Simulation summary

PBEsol gives the (100) surface of Rb2MgHF3 (Immm) (8.1 Å film) an electron affinity χ of 0.7 eV. r2SCAN0 predicts that enargite-type copper selenophosphate has a computed max. energy gap near EF of 2.307 eV and a computed HOMO-LUMO gap of 2.307 eV. When it is measured, the band gap is 1.35 eV (optical band gap).